{"formula": "MgTiO3 (magnesium metatitanate)", "sg": "R3m", "lab value": "MgTiO3 (R-3): highest zone-centre phonon 714 cm⁻¹ (powder, 293 K, Raman spectroscopy)", "xc": "MACE-MPA-0 (machine-learned potential)", "remark": "without LO-TO splitting", "maximum zone-center phonon frequency (no LO-TO splitting) [cm^-1]": 707}
{"formula": "LaCoAgSi2", "sg": "I-4m2", "xc": "PET-OMat-S (machine-learned potential)", "remark": "without LO-TO splitting", "maximum zone-center phonon frequency (no LO-TO splitting) [cm^-1]": 337}
{"formula": "In2SbAs", "sg": "P3m1", "xc": "PBE+D3(BJ)", "remark": "without LO-TO splitting", "maximum zone-center phonon frequency (no LO-TO splitting) [cm^-1]": 203}
{"formula": "Cs2S3 (dicesium trisulfide)", "sg": "Cmc2_1", "xc": "GGA-PBEsol", "remark": "without LO-TO splitting", "maximum zone-center phonon frequency (no LO-TO splitting) [cm^-1]": 460}